Simulation summary

With optPBE-vdW, we obtain for orthorhombic Ga₅PN₃Sb (Imm2, no. 44) a density of states within about 0.2 eV of the Fermi level of 0.191 states/eV per atom.

Calculations on orthorhombic ZrAuZnSn (Pmmm, no. 47) with HSE06 yield a density of states within about 0.2 eV of the Fermi level of 0.264 states/eV per atom and a mean Fermi velocity of 7.914 10⁵ m/s.

With r2SCAN, we obtain for CaAg2In (Fm-3m) a density of states within about 0.2 eV of the Fermi level of 0.414 states/eV per atom and a mean Fermi velocity of 8.418 10⁵ m/s.

With PBEsol, we obtain for rhombohedral In (R-3m, no. 166) a density of states within about 0.2 eV of the Fermi level of 0.517 states/eV per atom, a Drude plasma energy (mean over directions) of 9.794 eV, a Drude plasma energy (in the basal plane) of 9.517 eV, a Drude plasma energy (along c) of 10.33 eV, a resistivity times mean free path, ρλ (mean over directions) of 7.464 10⁻¹⁶ Ω m² and a resistivity times mean free path, ρλ (in the basal plane) of 7.867 10⁻¹⁶ Ω m². In experiments on In (I4/mmm), the plasma energy is 10.9 eV (unrestricted Drude plus two-Lorentz fit).

Calculations on cubic ZrAgCuSn (F-43m, no. 216) with HSE06 yield a density of states within about 0.2 eV of the Fermi level of 0.388 states/eV per atom and a mean Fermi velocity of 5.106 10⁵ m/s.

With HSE06, we obtain for tetragonal Ta₃W₂Cu (P4/mmm, no. 123) a density of states within about 0.2 eV of the Fermi level of 0.786 states/eV per atom, a shear modulus (Hill average) of 53.16 GPa, a Young's modulus (Hill average) of 147.6 GPa, an elastic constant C11 of 313.3 GPa, an elastic constant C12 of 197.1 GPa and an elastic constant C13 of 163.9 GPa.

With PBEsol, we obtain for VNb2CN2 (I4/mmm) (on the lattice of TiNb2CN2) a density of states within about 0.2 eV of the Fermi level of 0.614 states/eV per atom, a Drude plasma energy (mean over directions) of 7.108 eV, a Drude plasma energy (in the basal plane) of 8.254 eV, a Drude plasma energy (along c) of 3.915 eV, a resistivity times mean free path, ρλ (mean over directions) of 5.856 10⁻¹⁶ Ω m² and a resistivity times mean free path, ρλ (in the basal plane) of 4.598 10⁻¹⁶ Ω m².

Calculations on LaCoGe3 (I4mm) with MS1 yield a density of states within about 0.2 eV of the Fermi level of 0.360 states/eV per atom.

With HSE06, we obtain for cubic NiPt (Pm-3m, no. 221) a density of states within about 0.2 eV of the Fermi level of 1.013 states/eV per atom.

With r2SCAN, we obtain for orthorhombic Ba₂Pd₃ (Immm, no. 71) a density of states within about 0.2 eV of the Fermi level of 0.286 states/eV per atom, a shear modulus (Hill average) of 19.15 GPa, a Young's modulus (Hill average) of 51.74 GPa, a Poisson's ratio (Hill average) of 0.351, a longitudinal speed of sound in a polycrystal of 3.279 km/s and a transverse speed of sound in a polycrystal of 1.571 km/s.

Calculations on hexagonal TiAgSn (P6₃/mmc, no. 194) with PBEsol yield a density of states within about 0.2 eV of the Fermi level of 0.818 states/eV per atom, a shear modulus (Hill average) of 43.46 GPa, a Young's modulus (Hill average) of 115.8 GPa, a Drude plasma energy (mean over directions) of 2.542 eV, a Drude plasma energy (in the basal plane) of 1.747 eV and a Drude plasma energy (along c) of 3.645 eV.

With HSE06, we obtain for tetragonal SrAu₂P (I-4m2, no. 119) a density of states within about 0.2 eV of the Fermi level of 0.409 states/eV per atom and a mean Fermi velocity of 4.662 10⁵ m/s.

With HSE06, we obtain for trigonal HfMoS₃Te (P3m1, no. 156) (+1.6% biaxial strain in the (0001) plane, other dimensions held) a density of states within about 0.2 eV of the Fermi level of 0.238 states/eV per atom.

With LDA, we obtain for RuB (P63/mmc) a density of states within about 0.2 eV of the Fermi level of 0.260 states/eV per atom and a mean Fermi velocity of 6.601 10⁵ m/s.

Calculations on tetragonal WAl (P4/mmm, no. 123) (on the lattice of TiAl) with r2SCAN yield a density of states within about 0.2 eV of the Fermi level of 0.726 states/eV per atom and a mean Fermi velocity of 6.151 10⁵ m/s.

With HISS, we obtain for orthorhombic CaCuIn₂ (Cmcm, no. 63) (at 0.5 GPa) a density of states within about 0.2 eV of the Fermi level of 0.244 states/eV per atom.

Calculations on orthorhombic SrYAl₂ (Amm2, no. 38) (on the lattice of SrCaAl2) with HSE06 yield a density of states within about 0.2 eV of the Fermi level of 0.569 states/eV per atom and a mean Fermi velocity of 4.204 10⁵ m/s.

With PBEsol, we obtain for cubic Ta₂WRu (Fm-3m, no. 225) a density of states within about 0.2 eV of the Fermi level of 0.418 states/eV per atom and a mean Fermi velocity of 3.742 10⁵ m/s.

With rev-vdW-DF2, we obtain for orthorhombic V₄AlMo₃ (Fmmm, no. 69) a density of states within about 0.2 eV of the Fermi level of 0.779 states/eV per atom.

With r2SCAN, we obtain for YPd (Cmcm) a density of states within about 0.2 eV of the Fermi level of 0.645 states/eV per atom and a mean Fermi velocity of 4.812 10⁵ m/s.

With SG4, we obtain for cubic Hf₂RuRh (Fm-3m, no. 225) a density of states within about 0.2 eV of the Fermi level of 0.746 states/eV per atom and a mean Fermi velocity of 4.143 10⁵ m/s.

With r²SCAN+SOC, we obtain for B20 PtAl (P213) a density of states within about 0.2 eV of the Fermi level of 0.196 states/eV per atom.

With r2SCAN, we obtain for TaTi3C2Si2 (Pmm2) a density of states within about 0.2 eV of the Fermi level of 0.537 states/eV per atom.

With r2SCAN, we obtain for Mn2As (P4/nmm) (on the lattice of Mn2Sb) a density of states within about 0.2 eV of the Fermi level of 0.667 states/eV per atom, a spin polarisation near the Fermi level of -46.69 % and a largest spin moment on one atom of 4.306 μB. In experiments on unstrained Mn2As (Cu2Sb (C38) type, P4/nmm), the ordered moment is 3.5 μB (for Mn, 298 K, B site, neutron diffraction).